First-principles data

compound & space group & case & method & atomic volume [A^3/atom] & observed \\
\hline
Cd3SeTe2 & No. 164 & - & DFT (PBEsol) & 25.2 & - \\
face-centered cubic Zr & - & - & r2SCAN meta-GGA & 23.3 & Zr (Im-3m): volume = 23.72 Å³/atom (diffraction) \\
Sn3Ge & No. 15 & (001) in-plane biaxial strain of -2.4% & DFT (PBEsol) & 24.2 & - \\
SiGe & No. 62 & - & MACE-MPA-0 (machine-learned potential) & 21.9 & - \\